Computed values

Task: estimate the BLYP result for 1T-CrTe2 in P-3m1.
Answer: E_f -0.2 eV atom⁻¹

Q: What does PBE+D3 give for rock-salt cobalt(II) oxide in Fm3̄m, cubic (remark: D3 may have made this false; the mean of the levels into which its lower symmetry splits it)?
A: The zone-center TO phonon frequency is 306 cm⁻¹.
When CoO (Fm-3m) is measured, the zone-centre TO phonon is 349 cm⁻¹ (infrared).

Task: estimate the B3LYP result for L12 FeNi3 in Pm-3m.
Answer: unit-cell parameter a 3.594 Å
In experiments on it, a = 3.545 Å (diffraction).

Q: What does r2SCAN+D4 give for Ti₅Ge₃ in P6₃/mcm, hexagonal?
A: The local spin moment on Ti is 0.00 Bohr magnetons.